First-principles data

Crystal, Symmetry, System, experimental value, Method, Remark, Cell volume per atom [Å³/atom]
Pd₂Si₃, P6₃/mmc, -, -, PET-OMat-S (machine-learned potential), -, 16.1
scandium digermanide, Cmcm, uniaxially strained by +2.4% along [001], -, PET-OMAD-S (machine-learned potential), -, 17.9
Sr2PtZn, R3m, -, -, DFT (PBEsol), -, 31.9
TaNb2, P4/mmm, -, -, HSE06 hybrid DFT, -, 17.9
Sr₂CuO₄, I4/mmm, -, -, TM, -, 13.1
InAl₂NSb₂, Imm2, -, -, PET-MAD-S 1.6 (machine-learned potential), -, 23.3
Ta₃Sn, Cmcm, -, Ta3Sn (Pm-3n): volume 18.36 Å³/atom (diffraction), DFT (PBEsol), -, 18.4
VFeCoIn, F4̄3m, -, -, SevenNet-l3i5 (machine-learned potential), not the ground state, 13.6
AuGaSTe, I2₁2₁2₁, -, -, PET-OMAD-S (machine-learned potential), -, 24.9
NaBaP, P4/nmm, -, NaBaP (P-62m): volume 28.37 Å³/atom (diffraction), DFT-LDA, -, 26.7
ZrRhPdAu, Pmmm, uniaxially strained by +0.8% along [010], -, r2SCAN meta-GGA, -, 16.3
MgZn₃S₃Te, P3m1, -, -, r2SCAN+rVV10, -, 22.3
HfCoGe2, P4/nmm, +1.5% biaxial strain in the (110) plane, -, r2SCAN+rVV10, -, 15.8
Ti₂MoB₆, P6/mmm, -, -, r2SCAN meta-GGA, -, 8.5
La₃CoSn, Pm3̄m, (111)-plane biaxial strain: +1.6%, -, DFT (PBEsol), -, 28.9
germanium disulfide, Pna2₁, -, GeS2 (I-42d): volume 22.88 Å³/atom (diffraction), DFT (PBEsol), -, 23.2
WGe₅C₆, C222, -, -, HSE06 hybrid DFT, -, 12.3
CsAuF6, R-3, -3% biaxial strain in the (10-10) plane, -, vdW-DF-C09, -, 15.2
AuNiIn, F4̄3m, -, -, rSCAN, -, 19.3
InNbO₃, R3m, -, -, WC, -, 13.4
TiMnSn₂O₈, Immm, -, -, r2SCAN meta-GGA, -, 11.0
WNbMo₃, R3m, -, -, HSE06 hybrid DFT, -, 15.9
calcium orthostannate, Pnma, -, Ca2SnO4 (Pbam): volume 13.02 Å³/atom (diffraction), r2SCAN+D3(BJ), -, 15.3
Cu2CdGeSe2Te2, C2, -, -, DFT-LDA, -, 25.1
Ru₂As₃P, Pm, -, -, DFT (PBEsol), -, 16.0
KHO, Cmc2₁, -, KHO (P21/c): volume 14.04 Å³/atom (diffraction), DFT (PBEsol), -, 13.2
Sr₃Ga₂SnPb, Imm2, -, -, r2SCAN+SOC, -, 31.3
rubidium oxide, P4₂/mnm, -, Rb2O (Fm-3m): volume 25.52 Å³/atom (diffraction), OFR2, -, 29.7
Ni6In2C, Fm-3m, -, -, HSEsol, -, 11.4
CsGaSbH, P3m1, -, -, DFT (PBEsol), -, 27.4
Ca₂PtGaN, P4/mmm, -, -, vdW-DF3-opt1, -, 18.7
TaNbCo6, Fm-3m, +1% biaxial strain in the (110) plane, -, r2SCAN+rVV10, -, 11.7